HSE run on Cu2MgSiSe2S2 (space group C2) finished: theoretical band gap = 2.5 eV
HSE06+D3 run on HoBiTe3 (space group R3m) (remark: 4f levels left out) finished: theoretical band gap = 1.1 eV
HSE run on GeSiSe4 (space group I-4) finished: theoretical band gap = 2.5 eV
B3LYP run on Ba7PbW8O32 (space group I-4) finished: theoretical band gap = 6.1 eV
HSE run on clinobarylite (BaBe2Si2O7) finished: theoretical band gap = 7.6 eV
HSE run on silver titanate (space group C2/c) finished: theoretical band gap = 2.7 eV
r²SCAN run on Ba2CeO4 (space group Pbam) finished: theoretical band gap = 2.6 eV
r²SCAN run on Hg8Cd7TcTe8S8 (space group P1) (remark: without spin-orbit coupling) finished: theoretical band gap = 0.0 eV
HSE run on SrZnSnSe4 (space group Fdd2) finished: theoretical band gap = 2.6 eV [experiment: SrZnSnSe4 (orthorhombic): band gap 2.14 eV]
r²SCAN run on SrZr8Nb7C16 (space group P-1) finished: theoretical band gap = 0.0 eV
HSE run on ordered Sc0.5Ga0.5N (space group Pmc2_1) finished: theoretical band gap = 3.7 eV
HSE run on NaAgIn2Se4 (space group I-4) finished: theoretical band gap = 1.6 eV
r2SCAN+rVV10 run on InAsSe (space group C2/m) finished: theoretical band gap = 0.0 eV
DD-r2SCANH with spin-orbit coupling run on Be2Si2AsP3 (space group C2) finished: theoretical band gap = 1.8 eV
HSE run on δ-strontium metasilicate finished: theoretical band gap = 6.2 eV
DD-r2SCANH with spin-orbit coupling run on silver tellurate (space group C2/c) finished: theoretical band gap = 1.7 eV
HSE run on Ag3SbTe3 (space group Pnma) finished: theoretical band gap = 1.3 eV
HSE run on Ba5Ti2W2O15 (space group P-3m1) finished: theoretical band gap = 3.7 eV
HSE run on NaCu2NbS4 (space group Ama2) finished: theoretical band gap = 2.7 eV
DD-r2SCANH with spin-orbit coupling run on BaAuO2 (space group C2/m) finished: theoretical band gap = 3.1 eV
r2SCAN+rVV10 run on ordered BiSe0.5S2.5 (space group Cmcm) finished: theoretical band gap = 0.1 eV
r²SCAN run on Na2Al2Si3O10 (space group Fdd2) finished: theoretical band gap = 5.0 eV
r²SCAN run on Tb3Au2In3 (space group P-62m) (remark: 4f levels left out) finished: theoretical band gap = 0.0 eV
r²SCAN run on Sc3ZrSi8 (space group Pmm2) finished: theoretical band gap = 0.0 eV
r²SCAN run on Zr3Rh (space group I-42m) finished: theoretical band gap = 0.0 eV [experiment: Zr3Rh (phase not stated): band gap 0 eV (a metal, no gap)]
G0W0 with spin-orbit coupling run on Ag2ZnF4 (space group Pbam) finished: theoretical band gap = 3.2 eV
HSE run on BaAl2Te2Se2 (space group Cccm) finished: theoretical band gap = 2.9 eV
HSE run on ThTa2O7 (space group Cmcm) finished: theoretical band gap = 4.4 eV
r2SCAN+D4 run on Sb2Se2S (space group R-3m) finished: theoretical band gap = 0.2 eV [experiment: Sb2Se2S (alloy, Pnma): band gap 1.25 eV (nanostructure, optical absorption)]
HSE06+D3 run on BiAsSe3 (space group R3m) finished: theoretical band gap = 0.6 eV
HSE run on ordered BaGe0.875Si0.125O3 (space group P1) finished: theoretical band gap = 5.5 eV
r²SCAN run on CaCoN (space group P42/mmc) finished: theoretical band gap = 0.2 eV